According to GGA-PBE, the (100) surface of SrCaTi2O6 (I-42m) (8.1 Å film) has an E_vac − E_CBM of 3.77 eV.

According to GGA-PBEsol, rhombohedral yttrium monoaluminate (11-20) (R-3c) (10.5-Å-thick slab) has an E_vac − E_CBM of 2.45 eV.

At the GGA-PBEsol level, gallium mononitride (10-10) (11.0-Å-thick slab) shows an E_vac − E_CBM of 4.14 eV. Experimentally, it has an electron affinity of 4.06 eV ((10-10) face, scanning tunnelling spectroscopy in vacuum).

At the GGA-PBEsol level, orthorhombic CdHg2Te5Zn2 (010) (Imm2) (4.5-Å-thick slab) shows an E_vac − E_CBM of 3.56 eV.

At the GGA-PBEsol level, trigonal cadmium metaarsenate (11-20) (P-31m) (4.9-Å-thick slab) shows an E_vac − E_CBM of 5.40 eV.

At the PBE+D3(BJ) level, the (110) surface of LiGaO2 (P4/mmm) (8.5 Å film) shows an E_vac − E_CBM of 5.03 eV.

At the GGA-PBEsol level, a sheet of Bi2Te2Se (remark: doubtful) shows an E_vac − E_CBM of 4.85 eV.

According to HSE06@PBE, a sheet of AlOCl (Pmmn) (1 layer) has an E_vac − E_CBM of 1.36 eV.

According to r²SCAN, rhombohedral AsGa5N2P2 (11-20) (R3m) (7.2-Å-thick slab) has an E_vac − E_CBM of 4.08 eV.

According to PW91, hexagonal HSeY (11-20) (P-6m2) (5.7-Å-thick slab) has an E_vac − E_CBM of 3.23 eV.

According to GGA-PBEsol, rhombohedral MgSe2Zn (11-20) (R3m) (8.2-Å-thick slab) has an E_vac − E_CBM of 3.72 eV.

At the r²SCAN level, a 2D slab of trigonal magnesium aluminium hydride (P-3m1) (2-layer) shows an E_vac − E_CBM of 2.86 eV.

According to GGA-PBEsol, rhombohedral Pb2SSe (11-20) (R-3m) (4.2-Å-thick slab) has an E_vac − E_CBM of 3.18 eV.

According to GGA-PBE, tetragonal GaNaSe2 (101) (I4/mcm) (4.9-Å-thick slab) has an E_vac − E_CBM of 2.54 eV.

At the PW91 level, trigonal PtSeTe (11-20) (P3m1) (3.9-Å-thick slab) shows an E_vac − E_CBM of 4.10 eV.

At the GGA-PBEsol level, the (110) surface of CsLi2Cl3 (Cmcm) (14.6 Å film) shows an E_vac − E_CBM of 1.61 eV.

According to rSCAN, aluminium arsenide (110) (8.1-Å-thick slab) has an E_vac − E_CBM of 4.20 eV. When AlAs (zincblende, F-43m) is measured, the electron affinity is 3.5 eV (298 K).

At the BLYP level, tetragonal HgK2O2 (100) (I4/mmm) (7.8-Å-thick slab) shows an E_vac − E_CBM of 0.79 eV.

According to optB88-vdW, tetragonal H2KNa (110) (P4/mmm) (7.7-Å-thick slab) has an E_vac − E_CBM of 0.97 eV.

At the PBE+rVV10L level, a sheet of BiSbTe3 shows an E_vac − E_CBM of 4.32 eV.

At the r²SCAN level, tetragonal AlGa2P3 (100) (I-4m2) (7.7-Å-thick slab) shows an E_vac − E_CBM of 4.22 eV.

According to GGA-PBE, orthorhombic GeO4Si (010) (Cmmm) (15.3-Å-thick slab) has an E_vac − E_CBM of 5.33 eV.

At the PBE+D3(BJ) level, a sheet of In3Ga5Se8 (Cm) (1 layer) shows an E_vac − E_CBM of 4.07 eV.

According to GGA-PBEsol, beta-trisilicon tetranitride (0001) (P6_3/m) (7.3-Å-thick slab) has an E_vac − E_CBM of 3.92 eV. Measurements on Si3N4 (amorphous) find an electron affinity of 2.1 eV.